First-principles data

Bi2Sb4Te9, freestanding sheet, +2% in-plane biaxial strain | rSCAN | IP: 5.44 eV
α-SnO [P4/nmm], -1.5% biaxial strain in the (001) plane | LDA (remark: doubtful: it includes the strain energy of another functional's geometry) | energy difference ΔE with respect to the unstrained lattice: -7.269 meV per atom
TiMoN2 [P-3m1] | PBE | average volume per atom: 9.9 A^3/atom
Li4PCl [#166] | HSE06@PBE | theoretical min. direct gap: 1.476 eV
RhCu2Al3 [#42], P = 2.5 GPa | r2SCAN | longest Cu bond length in the first coordination shell: 2.668 angstrom | volume change: -1.879 %
MgCr4S8 [R3m] | r2SCAN | net spin moment: 0.77 μB per atom
ordered Hf0.25Zr0.25Ti0.5Si [#47], P = 3 GPa | r2SCAN | theoretical bandgap: 0.00 eV
MnNi [#38] | vdW-DF-C09 | net spin moment: 0.00 μB per atom
ordered Ca0.5Sr0.5SnO3 [#225] | PW91 | ΔHf: -2.23 eV per atom
Ga2AlN3 [#119] | GW (G₀W₀@PBE) | theoretical bandgap: 3.57 eV; vs measured: Ga2AlN3 (alloy, P63mc): band gap 4.09 eV (film, photoluminescence peak)
ordered Sc0.5In0.5N [#166], biaxial ε∥ = +1%, (0001) plane | LAK | energy difference ΔE with respect to the unstrained lattice: 3.046 meV per atom | half-trace of the in-plane stress tensor (compression negative): 4.694 GPa
In2GeSiO7 [#8] | PBE0@PBE | theoretical min. direct gap: 4.704 eV
SrSnBr2I2 [#160] | LDA | electron band mass: 0.36 m_0
Zr2HfO6 [#164], P = 10 GPa | HSE06 | theoretical bandgap: 5.15 eV
Pt4SiGe [P-6m2] | optB86b-vdW | average DOS within approximately ±0.2 eV of the Fermi level: 0.447 states/eV per atom
ordered InSbP0.5As1.5 [#25] | r2SCAN | theoretical bandgap: 0.00 eV
GaTa [#65] | PBE | average DOS within approximately ±0.2 eV of the Fermi level: 0.405 states/eV per atom | average electron speed at the Fermi level: 5.507 10⁵ m/s
BiSb5S6 [#156] | LDA (remark: doubtful: it includes the strain energy of another functional's geometry) | ΔHf: -0.35 eV per atom
CdZnSeO [#24] | PBEsol | bulk modulus B0: 83 GPa
ZrSiC2 [#160] | PBEsol (remark: doubtful: the cell is unstable against strain in DFT) | elastic modulus C11: 283.1 GPa | elastic modulus C12: 93.53 GPa | elastic modulus C13: 96.90 GPa | elastic modulus C33: 362.5 GPa | elastic modulus C44: -18.18 GPa
rhombohedral BaTiO3, biaxial ε∥ = -3%, (0001) plane | PBE (remark: doubtful: the result may have an error that comes from the set-up or the analysis) | hole eff. mass (directional harmonic avg.): 1.311 m_0
zincblende SnC [#216] | BLYP | average volume per atom: 17.8 A^3/atom
CaSb2O6 [#162], with the lattice vectors of PbSb2O6 | HSE06 | theoretical min. direct gap: 4.621 eV
AgAlW2O8 [#15] | PBE | electron band mass: 2.44 m_0
InAlO3 [#9], uniaxial [010] strain of -1.5% | PBE | energy difference ΔE with respect to the unstrained lattice: 1.025 meV per atom | σ_uniaxial (tensile > 0): -1.309 GPa
NbSiC2 [P3m1] | PBEsol | ΔHf: 0.09 eV per atom
ordered AlP0.5As0.5 [#156] | PBEsol | average volume per atom: 21.7 A^3/atom
hexagonal close-packed Pt, biaxial ε∥ = +3%, (0001) plane | LAK | average DOS within approximately ±0.2 eV of the Fermi level: 2.207 states/eV per atom | average electron speed at the Fermi level: 3.143 10⁵ m/s | energy difference ΔE with respect to the unstrained lattice: 27.58 meV per atom | half-trace of the in-plane stress tensor (compression negative): 7.756 GPa
HfZrCSe [R3m] | PBEsol | cell length a: 3.434 angstrom | cell parameter along the c axis: 18.70 angstrom | density ρ: 9.406 g/cc | average nearest-neighbor distance ⟨dNN⟩: 2.410 angstrom | minimum first-shell distance around Se: 2.764 angstrom | longest Se bond length in the first coordination shell: 2.801 angstrom
CSn2 [Imma] | PET-OMAD-S (machine-learned potential) | ΔHf: 0.59 eV per atom
CaAgO2 [Cmme] | PBEsol | ΔHf: -1.65 eV per atom
SnPtS2Se2 [#164] | LDA (remark: doubtful: it includes the strain energy of another functional's geometry) | ΔHf: -0.45 eV per atom